[RPBE] B2 ZnAu: volume = 16.7 Å³/atom; vs observed: volume = 16.23 Å³/atom (diffraction)
[DFT (PBEsol)] PtIn2 (Fm-3m): volume = 21.6 Å³/atom; vs observed: volume = 21.37 Å³/atom (diffraction)
[GFN1-xTB (tight binding)] Al2PAs (R-3m): lowest optical phonon at the zone centre (negative if imaginary) = 155.6 cm⁻¹
[r2SCAN meta-GGA] rock-salt TiC (Fm-3m, #225), +0.8% biaxial strain in the (001) plane: resistivity from phonons at 300 K (in the basal plane) = 12.72 μΩ cm, resistivity from phonons at 300 K (along c) = 12.01 μΩ cm, electron-phonon coupling constant λ = 0.212, electrons' mean free path at 300 K = 21.78 nm; vs observed: unstrained TiC (Fm-3m): resistivity = 52 μΩ cm; unstrained TiC (cubic (A1), Fm-3m): resistivity = 68 μΩ cm
[DFT (PBEsol)] zinc-blende BeSe (F-43m): bulk modulus = 80 GPa; vs observed: bulk modulus = 92.2 GPa
[DFT (PBEsol)] L10 AuCu: volume = 14.2 Å³/atom; vs observed: volume = 14.39 Å³/atom (diffraction)
[DFT (PBEsol)] ZnCd3Te4 (P-43m): density = 5.809 g/cm³, mean distance to the nearest neighbour = 2.710 Å, lattice constant a = 6.391 Å, mean distance from Cd to its 4 nearest neighbours = 2.808 Å, mean distance from Zn to its 4 nearest neighbours = 2.651 Å
[r2SCAN meta-GGA] tetragonal TaWSi4 (P4/mmm, #123): density of states within about 0.2 eV of the Fermi level = 0.195 states/eV per atom, Drude plasma energy (mean over directions) = 3.938 eV, Drude plasma energy (in the basal plane) = 4.539 eV, resistivity times mean free path, ρλ (mean over directions) = 22.93 10⁻¹⁶ Ω m², resistivity times mean free path, ρλ (in the basal plane) = 17.42 10⁻¹⁶ Ω m², resistivity times mean free path, ρλ (along c) = 62.32 10⁻¹⁶ Ω m²